DFT results

1. cubic indium nitride: LDA (remark: without LO-TO splitting) top zone-centre optical mode 468 cm^-1; vs measured: InN (F-43m): highest zone-centre phonon 457 cm⁻¹ (film, Raman scattering)
2. Al3 As2 P1 (space group Imm2): GFN1-xTB (tight binding) (remark: without LO-TO splitting) top zone-centre optical mode 404 cm^-1